Q: What does DFT (LDA) give for B20 manganese silicide (uniaxial [111] strain of -0.8%)?
A: The magnetic moment per atom is 0.28 μB per atom.
When unstrained MnSi (P213) is measured, the saturation moment per atom is 0.2 μB (magnetization measurement).

Task: estimate the DFT-PBE result for Ru3Co [#71].
Answer: magnetic moment per atom 0.30 μB per atom

Q: What does DFT-r2SCAN give for TiCo2Al [#123] (ε_biax = +3% in the (110) plane)?
A: The magnetic moment per atom is 0.25 μB per atom.
As measured, unstrained TiCo2Al (Fm-3m) has a saturation moment per atom of 0.177 μB (at 4.2 or 5 K).

Q: What does DFT-r2SCAN give for MnCu3 [#123] (remark: not the ground state)?
A: The magnetic moment per atom is 0.99 μB per atom.

Q: What does DFT-PBE give for NiPt [#156] (ε_biax = +1.6% in the (11-20) plane)?
A: The magnetic moment per atom is 0.50 μB per atom.
When unstrained Ni0.5Pt0.5 (alloy, Fm-3m) is measured, the saturation moment per atom is 0.22 μB (average moment per atom).

Task: estimate the DFT (LDA) result for elemental iron (Fe) [#229] (Fmmm symmetry prior to relaxation).
Answer: magnetic moment per atom 1.96 μB per atom
Measurements on Fe (Im-3m) find a saturation moment per atom of 2.22 μB (from saturation magnetisation).

Task: estimate the optB88-vdW result for MnFe2PdNi12 [R-3m].
Answer: magnetic moment per atom 0.98 μB per atom

Task: estimate the DFT-PBE result for Ni3Fe [#166] (uniaxial [0001] strain of -1.2%).
Answer: magnetic moment per atom 1.07 μB per atom
Measurements on unstrained Ni3Fe (Cu3Au type, Pm-3m) find a saturation moment per atom of 1.2 μB (ordered, approximate).

Q: What does rSCAN give for MoCo3 [#221] (fixed TaCo3 cell)?
A: The magnetic moment per atom is 0.31 μB per atom.

Task: estimate the HSEsol result for spinel CdCr2O4 [Fd-3m].
Answer: magnetic moment per atom 0.86 μB per atom

Task: estimate the DFT-PBEsol result for NiCu [Pm-3m].
Answer: magnetic moment per atom 0.07 μB per atom

Q: What does DFT-r2SCAN give for MnAs2PO9 [#15]?
A: The magnetic moment per atom is 0.00 μB per atom.

Q: What does PBE+U give for Gd3NiSn2 [#62]?
A: The magnetic moment per atom is 3.71 μB per atom.

Task: estimate the rev-vdW-DF2 result for VSnTe4 [#10].
Answer: magnetic moment per atom 0.00 μB per atom

Task: estimate the DFT-PBE result for spinel tricobalt tetraoxide (P = 3 GPa).
Answer: magnetic moment per atom 0.00 μB per atom

Q: What does DFT-HSE06 give for MnCl2 [C2/m] (-1% biaxial strain in the (001) plane)?
A: The magnetic moment per atom is 0.00 μB per atom.